Calculated properties

Crystal	Space group	System	Method	Remark	Result	measured
calcium gallium nitride (CaGaN)	#131	-	DFT (PBEsol)	-	density of states within about 0.2 eV of the Fermi level 0.332 states/eV per atom	-
TaTiPd2 intermetallic	#99	-	r2SCAN meta-GGA	-	lowest optical phonon at the zone centre (negative if imaginary) 129.6 cm⁻¹	-
iron tantalum fluoride (FeTaF6)	#225	+1% [001] uniaxial strain	r2SCAN meta-GGA	-	density 4.460 g/cm³; mean distance to the nearest neighbour 1.969 Å; shortest distance from Ta to its first shell of neighbours 1.948 Å; longest distance from Ta to its first shell of neighbours 1.966 Å; mean transverse strain -0.051 %	-
molybdenum ruthenium rhodium silicide (Mo2RuRh3Si2)	#107	-2.4% [110] uniaxial strain	DFT (PBEsol)	-	volume 13 Å³/atom	-
B6N2P2SbAs	#1	-	r2SCAN meta-GGA	without LO-TO splitting	highest zone-center phonon frequency 1318 cm-1	-
cesium sodium lithium fluoride (Cs2Na3LiF6)	#5	-	r2SCAN meta-GGA	-	mean distance from Na to its 5 nearest neighbours 2.238 Å; mean distance from Li to its 5 nearest neighbours 2.069 Å	-
ZnCuAgGeTe4	#82	-	MACE-MPA-0 (machine-learned potential)	-	elastic constant C44 19.03 GPa; Poisson's ratio (Hill average) 0.350; longitudinal speed of sound in a polycrystal 3.213 km/s; transverse speed of sound in a polycrystal 1.544 km/s; elastic Debye temperature 166.3 K	-
ordered Cs0.5K1.5AuBi	#6	-	DFT (PBEsol)	-	shear modulus (Hill average) 6.41 GPa; Young's modulus (Hill average) 16.92 GPa; highest zone-centre vibration of the computed cell 152.6 cm⁻¹; Poisson's ratio (Hill average) 0.319; longitudinal speed of sound in a polycrystal 1.995 km/s; transverse speed of sound in a polycrystal 1.029 km/s	-
OsCs2O2F4	#12	-	DFT (PBEsol)	doubtful	static dielectric constant 9	-
LaNa2O6I	#148	+2% equibiaxial strain in (11-20)	r2SCAN meta-GGA	-	volume 14 Å³/atom	-
ordered In0.2Ga0.8P0.4As0.6	#160	+1.2% equibiaxial strain in (0001)	r2SCAN meta-GGA	-	energy relative to the unstrained cell 3.356 meV/atom; mean in-plane stress, positive in tension 1.922 GPa	-
wurtzite cadmium telluride	#186	+3% shear, axes [11-20] and [1-100]	mBEEF	-	energy relative to the unstrained cell 1.233 meV/atom; shear stress 0.372 GPa	-
Ba4O3F2	C2/m	-	DFT (PBEsol)	-	volume 23 Å³/atom	-
D022 VAl3	I4/mmm	+6.75% shear strain between [100] and [001]	HSE06 hybrid DFT	-	lowest optical phonon at the zone centre (negative if imaginary) 219.4 cm⁻¹	-
VFe2Ni intermetallic	#123	at 2.5 GPa	LDA+SOC	doubtful	density of states within about 0.2 eV of the Fermi level 0.990 states/eV per atom; largest spin moment on one atom 1.536 μB; largest orbital moment on one atom, in size 0.045 μB	-
HfNbSn intermetallic	#107	-	DFT (PBEsol)	without LO-TO splitting	highest zone-center phonon frequency 183 cm-1	-
calcium tin oxide (Ca6SnO8)	#225	-	HSE06+BSE	-	refractive index at 589 nm with excitons 1.872	-
MgCd4Te5	Imm2	-	DFT (PBEsol)	-	volume 34 Å³/atom	-
NiCoF2Br2	#6	-	BEEF-vdW	-	largest spin moment on one atom 2.598 μB; energy of mixing from CoFBr and NiFBr in the P21/m structure 3.801 meV/atom	-
TiSiC2	#156	-2% [0001] uniaxial strain	OFR2	-	energy relative to the unstrained cell 2.388 meV/atom; uniaxial stress, positive in tension -2.896 GPa	-
Ca3AsF3	#11	-	DFT-LDA	-	volume 20 Å³/atom	-
barium orthogermanate	#139	constrained to the Ba2SnO4 lattice	DFT (PBEsol)	-	calculated band gap 2.0 eV	-
B1 zinc oxide	-	-1.5% [111] uniaxial strain	r2SCAN meta-GGA	without LO-TO splitting	highest zone-center phonon frequency 248 cm-1	unstrained ZnO (P63mc): highest zone-centre phonon = 551.7 cm⁻¹ (single crystal, 10 K, inelastic neutron scattering)
strontium copper lanthanum selenide (SrCuLaSe3)	#11	-	r2SCAN meta-GGA	-	calculated smallest direct gap 0.900 eV	-